Q: What does DFT-PBEsol give for AgGe (space group P6/mmm) (remark: doubtful)?
A: The density of states within about 0.2 eV of the Fermi level is 0.454 states/eV per atom.

Q: What does DFT-r2SCAN give for Ga5Al2Sb7 (space group I-4m2)?
A: The volume is 29.1 Å³/atom.

Q: What does DFT-HSE06 give for B$_5$Al$_3$PSb$_7$ (space group Pmm2) (remark: doubtful)?
A: The calculated smallest direct gap is 0.378 eV.

Task: estimate the rev-vdW-DF2 result for PtTiZr$_2$S$_8$ (space group P2/m) (uniaxial [010] strain of +1.2%).
Answer: calculated band gap 0.23 eV

Task: estimate the PBEsol+DMFT result for Ni$_5$Pt$_2$Mn$_2$ (space group C2/m).
Answer: largest lasting moment of a d shell in the paramagnet 3.555 μB and largest instantaneous moment of a d shell 3.715 μB

Q: What does WC give for V$_2$Ti$_2$C$_3$ (space group R3m) ((0001) plane strained biaxially by +2%, remaining dimensions unchanged)?
A: The density of states within about 0.2 eV of the Fermi level is 0.535 states/eV per atom.

Task: estimate the DD-RSH-CAM result for In$_3$Cs$_2$I$_2$Br$_3$ (space group C2/m).
Answer: calculated band gap 3.57 eV

Task: estimate the mBEEF result for V2TiSi2C5 (space group P3m1) (remark: doubtful: the average over energy may be far from the value at the Fermi level itself, and can even change the other way).
Answer: density of states within about 0.2 eV of the Fermi level 0.381 states/eV per atom

Task: estimate the DFT-HSE06 result for Ag$_8$Ti (space group I4/mmm) (remark: doubtful: the cell isn't fully relaxed).
Answer: energy of formation 0.08 eV/atom

Task: estimate the DFT-r2SCAN result for SnRh$_6$Mo (space group P4/mmm) (+1% isotropic strain within the (001) plane).
Answer: calculated band gap 0.00 eV

Task: estimate the GW (G₀W₀@HSE06) result for CO$_2$ (space group Pbcn).
Answer: calculated smallest direct gap 10.88 eV

Task: estimate the RPA@r2SCAN result for rutile SnO$_2$ (space group P4$_2$/mnm).
Answer: energy of formation -1.93 eV/atom
In experiments on it, the formation enthalpy is -577.6 kJ/mol (tetragonal, 298.15 K).

Q: What does DFT-HSE06 give for Co4ZnGaN2 (space group P-6m2)?
A: The density of states within about 0.2 eV of the Fermi level is 0.188 states/eV per atom.

Task: estimate the rev-vdW-DF2 result for W2Mo2SeTe7 (space group Cm) (-1% biaxial strain in the (100) plane).
Answer: calculated band gap 0.72 eV

Task: estimate the v2-sregTM result for NbNiO$_3$ (space group R-3c).
Answer: net moment 0.20 μB/atom

Q: What does DFT-r2SCAN give for NaC$_9$H$_7$O$_7$ (space group P-1) (uniaxial [001] strain of -1.5%)?
A: The lattice constant a is 7.145 Å, the lattice constant c is 10.40 Å, the density is 1.738 g/cm³, the mean distance to the nearest neighbour is 1.194 Å and the shortest distance from O to its first shell of neighbours is 0.972 Å.
When NaC9H7O7 (P-1) is measured, a = 7.053, b = 7.124, c = 10.566 Å (single crystal, 296 K, single-crystal X-ray diffraction, on the paper's own axes).

Q: What does BEEF-vdW give for TiTaV2O6 (space group R3)?
A: The calculated band gap is 0.00 eV.

Q: What does DFT-r2SCAN give for MnGa2Al6 (space group P-62m) (remark: doubtful)?
A: The density of states within about 0.2 eV of the Fermi level is 0.288 states/eV per atom.

Q: What does DFT-HSE06 give for WNiO$_4$ (space group P2/c) ((010) plane strained biaxially by +2%, remaining dimensions unchanged)?
A: The largest spin moment on one atom is 1.747 μB and the median energy of the optical transitions is 7.970 eV.
When WNiO4 (P2/c) is measured, the ordered moment is 2.25 μB (for Ni, by neutron diffraction, on a single crystal).

Q: What does SCAN give for HgCaGe (space group Pnma)?
A: The reflectance at 589 nm is 59.19 %, the refractive index at 193 nm is 1.025 and the extinction coefficient at 193 nm is 1.802.

Task: estimate the DFT-HSE06 result for TlI-type SnS (-1% isotropic strain within the (010) plane).
Answer: calculated smallest direct gap 1.257 eV and hole mass (harmonic mean over directions) 0.129 m_e
As measured, unstrained SnS (orthorhombic layered Pmcn, Pnma) has a smallest direct gap of 1.29 eV (300 K, polarised photoluminescence). As measured, unstrained SnS (orthorhombic, Pnma) has a hole mass of 0.95 m_e (density-of-states).

Q: What does DFT-r2SCAN give for Ga$_2$K$_2$As$_3$ (space group P2$_1$/c) (uniaxial [100] strain of +2.25%)?
A: The volume is 26.5 Å³/atom.
Experimentally, unstrained Ga2K2As3 (P21/c) has a volume of 25.95 Å³/atom (diffraction).

Task: estimate the DFT-PBEsol result for Zn$_6$AuRuSr$_2$ (space group C2/m).
Answer: volume 21.7 Å³/atom

Q: What does MS1 give for Pt3CuAl4 (space group Pmmm) (remark: doubtful: it includes the strain energy of another functional's geometry)?
A: The energy of formation is -0.89 eV/atom.

Q: What does DFT-PBEsol give for Ba2WInO6 (space group Fm-3m) (on the lattice of Ba2WAlO6)?
A: The Poisson's ratio (Hill average) is 0.330, the longitudinal speed of sound in a polycrystal is 6.873 km/s, the transverse speed of sound in a polycrystal is 3.462 km/s and the elastic Debye temperature is 500.8 K.

Q: What does HISS give for La2MnPd3P4 (space group P-4m2) (remark: not the ground state)?
A: The density of states within about 0.2 eV of the Fermi level is 0.199 states/eV per atom, the spin polarisation near the Fermi level is 11.50 % and the largest spin moment on one atom is 4.394 μB.

Q: What does DFT (LDA) give for MnAuNiAl (space group Pmmm) (on the lattice of MnRhNiAl)?
A: The net moment is 0.90 μB/atom.

Task: estimate the DFT-r2SCAN result for RhIr$_3$La$_2$Ge$_4$ (space group P-4m2) (at 5 gigapascals).
Answer: volume 18.2 Å³/atom

Q: What does r2SCAN+rVV10 give for CuNCO (space group Cmcm)?
A: The volume is 12.4 Å³/atom.

Task: estimate the DFT-HSE06 result for Sn$_2$SrBa$_2$O$_7$ (space group I4/mmm) (at 10 gigapascals).
Answer: volume 14.1 Å³/atom

Q: What does PET-OMat-S (machine-learned potential) give for GaLi$_8$ (space group I4/mmm) (remark: doubtful: it relaxed to a cell whose proportions differ from the given one's by over 8%)?
A: The energy of formation is -0.10 eV/atom.

Q: What does DFT-r2SCAN give for GaPtLaN (space group P4/nmm) (uniaxial [100] strain of +1.2%)?
A: The density of states within about 0.2 eV of the Fermi level is 0.307 states/eV per atom, the energy relative to the unstrained cell is 0.701 meV/atom and the uniaxial stress, positive in tension is 1.103 GPa.